As1 Mn1 Ni1 (Pmm2) by PET-OMat-S (machine-learned potential) => enthalpy of formation -0.20 eV per atom
Tl2O, sheet, two layers, parallel, Tl over O by r²SCAN => bilayer E_bind per unit area 0.133 J/m^2
B1 N1, two-dimensional crystal by r²SCAN+rVV10 => calculated E_g^dir 5.422 eV
Al1 As2 In3 P2 (Amm2), 1 + 1 superlattice by GGA-PBE => average nearest-neighbor distance around As (CN = 4) 2.610 Å
S1 Se1 Zn2 (Pmn21) by optB88-vdW => average volume per atom 22.3 Å^3/atom
Ge1 Pb2 Si1 (P-4m2) by GGA-PBEsol => crystallographic density D_x 7.029 g/cm^3, ⟨d_NN⟩ 2.695 Å, lattice parameter a 4.414 Å, length of lattice vector c 6.244 Å, average nearest-neighbor distance around Pb (CN = 4) 2.704 Å
S1 Se3 Zr2 (P3m1) by PBE+D3(BJ) => crystallographic density D_x 5.265 g/cm^3, ⟨d_NN⟩ 2.642 Å, lattice parameter a 3.714 Å, length of lattice vector c 11.92 Å, average nearest-neighbor distance around Zr (CN = 6) 2.654 Å
B1 In1 Sb2 (P-4m2) by RPBE => calculated E_gap 0.00 eV
Ag2 As1 Ba2 Bi1 (P-6m2), 1 + 1 superlattice by PET-MAD-S 1.6 (machine-learned potential) => bulk elastic modulus 41 GPa
Co1 Fe3 Mn1 Ni3 (Amm2), 1 + 1 superlattice by GGA-PBEsol => average nearest-neighbor distance around Ni (CN = 8) 2.442 Å
Ga1 S1, two-dimensional crystal, two layers, turned 180°, S over a hollow by rev-vdW-DF2 => valence band maximum below the vacuum level 6.11 eV
Nb1 S4 Se4 Ta1 W2 (Pm), 1 + 1 superlattice by r²SCAN+D3(BJ) => density of states within about 0.4 eV of the Fermi energy 0.394 states/eV per atom
Mo2 Nb1 Ti1 (C2/m) by DFT-LDA => calculated E_gap 0.00 eV
H7 O1 Zr4 (P-43m) by AM05 (remark: doubtful) => density of states within about 0.4 eV of the Fermi energy 0.295 states/eV per atom
TaNbCN (Pmm2), 4 + 4 superlattice by r²SCAN+SOC => density of states within about 0.4 eV of the Fermi energy 0.509 states/eV per atom
Au1 In1 Ni1 Pd1 (P3m1) by SCAN (remark: doubtful: it includes the strain energy of another functional's geometry) => enthalpy of formation 0.12 eV per atom
In1 Se1, two-dimensional crystal, two layers, turned 180°, Se over Se by r²SCAN+rVV10 => valence band maximum below the vacuum level 6.04 eV
As1 Ga4 P1 Sb2 (Cm) by DFT-LDA => average volume per atom 24.7 Å^3/atom
Fe1 I2, two-dimensional crystal, two layers, parallel, I over Fe by GGA-PBE => magnetization M 1.33 μ_B/atom
YScAlN3 (P2/c), 2 + 2 superlattice by GGA-PBEsol (remark: doubtful: the gap is so narrow that the bands may be inverted) => electron effective mass m* 0.27 mₑ
Pd1 Pt1 Te4 (P2/m) by GGA-PBE => density of states within about 0.4 eV of the Fermi energy 0.438 states/eV per atom
Al1 As1 Ga1 Sb1 (Pc), 2 + 2 superlattice by GGA-PBE => average volume per atom 26.7 Å^3/atom
SnGe3Se2S2 (Pm) by DFT-LDA (remark: doubtful: it includes the strain energy of another functional's geometry) => enthalpy of formation -0.32 eV per atom
HfTiTaNbN4 (P2/m), 1 + 1 superlattice by SevenNet-0 (machine-learned potential) => average volume per atom 10.8 Å^3/atom
2H-BaMnO3 (P63/mmc) by r²SCAN (remark: not the ground state) => lattice parameter a 5.703 Å, length of lattice vector c 4.878 Å, crystallographic density D_x 5.809 g/cm^3, ⟨d_NN⟩ 2.095 Å, average nearest-neighbor distance around Ba (CN = 12) 2.953 Å; vs lab value: a = 5.699, c = 4.814 Å (diffraction); BaMnO3 (β, hexagonal, P63/mmc): density = 6.11 g/cm³ (X-ray density)
Cd2 Cl1 P1, two-dimensional crystal, two layers, parallel, Cd over Cd by PBE+D3(BJ) => bilayer E_bind per unit area 0.249 J/m^2
Al2 As2 In1 P1 (P3m1) by r²SCAN => enthalpy of formation -0.55 eV per atom
As2 Bi1 Co2 Pd2 Sb1 (Pmm2), 1 + 1 superlattice by PET-OMat-S (machine-learned potential) => enthalpy of formation -0.15 eV per atom
Al2 As1 P1 (Pmmm), 3 + 3 superlattice by PET-OMAD-S (machine-learned potential) => enthalpy of formation -0.30 eV per atom
Nb1 O4 V1 (Cmmm), 1 + 1 superlattice by DFT-LDA => magnetization M 0.30 μ_B/atom
Bi2 Mn1 Te4, two-dimensional crystal by HSE03 => calculated E_gap 1.32 eV
Mo1 O3 (P4/nmm) by GGA-PBEsol => enthalpy of formation -2.01 eV per atom; vs lab value: Mo1 O3 (Pnma): formation enthalpy = -712 kJ/mol (298 K)